* WOBr2I2 (space group No. 12): rVV10 volume 28.7 Å³ per atom
* HfLa2O5 (space group No. 15): PBE0+SOC theoretical band gap 5.59 eV
* ordered MgS0.2Te0.8 (space group No. 44): DFT (r2SCAN) (remark: without LO-TO splitting) highest zone-center phonon 331 cm⁻¹
* CsK2Br3 (space group I4/mmm): DFT (r2SCAN) formation energy -2.06 eV per atom
* 1T-vanadium diselenide, uniaxial [0001] strain of +1%: HSE12s largest spin moment on one atom 1.792 μB
* Co2HfSi2 (space group I4/mmm), +3.6% shear strain between [100] and [001]: AM05 density of states within about 0.2 eV of the Fermi level 0.512 states/eV per atom, energy relative to the unstrained cell 6.481 meV/atom, shear stress 4.458 GPa
* ordered Mg0.5Cd0.5O (space group No. 166): AFQMC cohesive energy 4.137 eV/atom
* In2Al4P3As3 (space group P3m1), +2% biaxial strain in the (0001) plane: hybrid DFT (HSE06) volume 24.1 Å³ per atom
* Al2P2SeS5 (space group Cm): HLE16 (remark: doubtful) hole mass (harmonic mean over directions) 0.676 m_e
* B2CTe (space group No. 122): DFT-PBEsol bulk modulus 174 GPa
* TlRb2CsCl4 (space group No. 10): DFT (r2SCAN) (remark: without LO-TO splitting) highest zone-center phonon 151 cm⁻¹
* Sn8S3SeTe4 (space group R-3m), on the lattice of Pb8S3SeTe4: r2SCANh theoretical smallest direct gap 0.411 eV
* ordered Al0.75In0.25Se (space group No. 221), uniaxial [110] strain of -0.8%: DFT-PBEsol density 5.047 g/cm³, mean distance to the nearest neighbour 2.758 Å, shortest distance from Al to its first shell of neighbours 2.758 Å, longest distance from Al to its first shell of neighbours 2.767 Å, mean transverse strain 0.318 %
* HgCdMgS3 (space group No. 8): DFT (LDA) volume 23.4 Å³ per atom
* AlGaTe2Se (space group No. 9): DFT-PBEsol theoretical band gap 1.34 eV
* W2TaN3 (space group No. 123): WC lowest optical phonon at the zone centre (negative if imaginary) 127.3 cm⁻¹
* wurtzite BeS (space group P63mc), at 8 GPa: DFT-PBEsol volume 13.2 Å³ per atom
* KAgF2 (space group P63/mmc): r2SCAN+D3(BJ) static dielectric constant 7.1
* LuHAt2 (space group No. 194), at 1 gigapascals: r2SCAN+D3(BJ) (remark: without LO-TO splitting) highest zone-center phonon 881 cm⁻¹
* yttrium oxide (space group No. 60): DFT (r2SCAN) lattice constant a 8.323 Å, lattice constant b 5.763 Å, lattice constant c 5.878 Å, density 5.320 g/cm³, mean distance to the nearest neighbour 2.235 Å, shortest distance from Y to its first shell of neighbours 2.231 Å; vs measured: Y2O3 (Ia-3): density = 5.05 g/cm³ (293 K)
* CaH4O2BrCl (space group No. 44): MACE-MPA-0 (machine-learned potential) lowest optical phonon at the zone centre (negative if imaginary) 40.30 cm⁻¹
* SnCu (space group No. 191): r2SCAN+D3(BJ)-ATM volume 18.8 Å³ per atom; vs measured: SnCu (P63/mmc): volume = 19.33 Å³/atom (diffraction)
* Pd2Fe2Cr (space group No. 69): WC (remark: doubtful) density of states within about 0.4 eV of the Fermi level 1.059 states/eV per atom, spin polarisation near the Fermi level -14.60 %, largest spin moment on one atom 2.307 μB
* Ni2PtPdGeSi (space group No. 99), uniaxial [110] strain of -1.6%: r2SCAN+rVV10 volume 12.8 Å³ per atom